Calculated properties

- FMnSbSr [#129], (001) plane strained biaxially by +0.75%: r²SCAN εzz (z normal to the (001) plane) -0.839 %
- CaHfMnO6Sr [#47]: MACE-MPA-0 (machine-learned potential) lowest optical phonon frequency at Γ (imaginary shown as negative) -161.7 cm^-1
- BiNaO2 [#15]: AM05 mean atomic volume 15.3 Å³ per atom [measured: volume 15.60 Å³/atom (diffraction)]
- Cd3Y [#225], P = 1 GPa: PET-OMat-S (machine-learned potential) (remark: without LO-TO splitting) highest optical phonon frequency at Γ 152 cm^-1